With r²SCAN, we obtain for c-BAs (remark: without LO-TO splitting) a maximum zone-center phonon frequency (no LO-TO splitting) of 697 1/cm. In experiments on BAs (F-43m), the highest zone-centre phonon is 698 cm⁻¹ (zinc blende, single crystal, 294 K, Raman spectroscopy).
Calculations on AlB3As4 [P-43m] with rSCAN yield a CBM effective mass of 0.23 m_e.
With r²SCAN, we obtain for TiZr₂HfO₈ [C222] (-1.6% uniaxial deformation along [001]) a V/N of 13.5 Å3/atom.
With GGA-PBE, we obtain for cubic TiO₂ [Fm3̄m] (remark: doubtful: it includes the strain energy of another functional's geometry) an E − E(P21/c) of 233.8 meV/atom.
With MACE-MPA-0+D3(BJ) (machine-learned potential), we obtain for bayerite H3AlO3 [P21/c] (-1% biaxial strain in the (100) plane) a V/N of 7.2 Å3/atom.
With GGA-PBE, we obtain for SnSiO₄ [I4₁md] a hole effective mass (harmonic mean over directions) of 1.462 m_e.
With DFT-LDA, we obtain for Sn₂PbSSe₂ [P3m1] a heat of formation of -0.49 eV/atom.
With DFT-LDA, we obtain for a two-dimensional (2D) nanosheet of Sn₂ZrS₃Se₃ (remark: doubtful) an EA of 6.10 eV.
With PBE+U, we obtain for Hg₄Eu₇Li₄Ge₁₀ [Cmmm] a net magnetic moment μ of 1.98 μB per atom.
Calculations on zinc-blende ZnS [F4̄3m] (-2% uniaxial deformation along [111]) with GGA-PBEsol yield an a of 5.341 Å, a density ρ of 4.249 g/cm^3, an average nearest-neighbor distance ⟨dNN⟩ of 2.304 Å, a minimum first-shell distance around Zn of 2.304 Å, a longest Zn–neighbour distance in the first coordination sphere of 2.316 Å and an average strain perpendicular to the loading direction of 0.505 %. Experimentally, unstrained ZnS (cubic (-43m), F-43m) has a density of 4.087 g/cm³ (single crystal). Experimentally, unstrained ZnS (zincblende, F-43m) has a = 5.409 Å (pure end member of linear composition fit).
Calculations on a two-dimensional (2D) nanosheet of Nb₂Se₃Te (both in-plane lattice constants changed by +3%) with GGA-PBE (remark: doubtful) yield a work function Φ of 5.47 eV.
With GGA-PBE, we obtain for Al₄N₃F₃ [C2] ((001) biaxial strain, ε∥ = +2%, ε⊥ = 0) a hole effective mass (harmonic mean over directions) of 2.141 m_e and a mean in-plane stress (negative in compression) of 6.095 GPa.
With AM05, we obtain for Ga₂Th [I4₁/amd] (biaxial ε∥ = +0.8%, (001) plane) a computed energy gap of 0.00 eV. Measurements on unstrained Ga2Th (Cc type, tetragonal, I41/amd) find a band gap of 0 eV (a metal, no gap).
With GGA-PBEsol, we obtain for NaBiSe2 [R-3m] a bulk modulus B0 of 38 GPa.
With GGA-PBE, we obtain for Zr₂HfO₆ [C2] a V/N of 25.3 Å3/atom.
With r²SCAN, we obtain for RhV₃Na₃O₈ [C2/m] a largest local spin magnetic moment μ_spin of 1.720 μB.
With HSEsol, we obtain for Al₂GaPAs₂ [P3m1] a computed energy gap of 1.89 eV.
Calculations on AlGaSb2 [P3m1] with HSE yield a computed direct gap Eg,dir of 0.752 eV.
With GGA-PBEsol, we obtain for TiHfN₂ [Pmmn] (biaxial ε∥ = +1.5%, (001) plane) a V/N of 10.6 Å3/atom.
Calculations on Sr2MgReO6 [Fm-3m] with GGA-PBEsol yield a density of states within about 0.2 eV of the Fermi energy of 0.376 states/eV per atom, a degree of spin polarisation around EF of 69.00 % and a largest local spin magnetic moment μ_spin of 0.707 μB.
Calculations on Ga2B2N3P [Pmm2] (at 2 GPa) with vdW-DF-cx yield a density of states within about 0.2 eV of the Fermi energy of 0.186 states/eV per atom.
With GGA-PBE, we obtain for MoP [P6̄m2] a frequency of the lowest Γ-point optical mode (negative values denote imaginary frequencies) of 392.8 1/cm.
With r²SCAN, we obtain for SnSi3C4 [Amm2] a CBM effective mass of 0.29 m_e.
Calculations on Nb₂SiN [P4/mmm] (applied [110]–[001] shear of +1.5%) with PET-OMAD-S (machine-learned potential) yield a strain energy Es of 0.520 meV/atom and a shear component of the stress tensor of 0.792 GPa.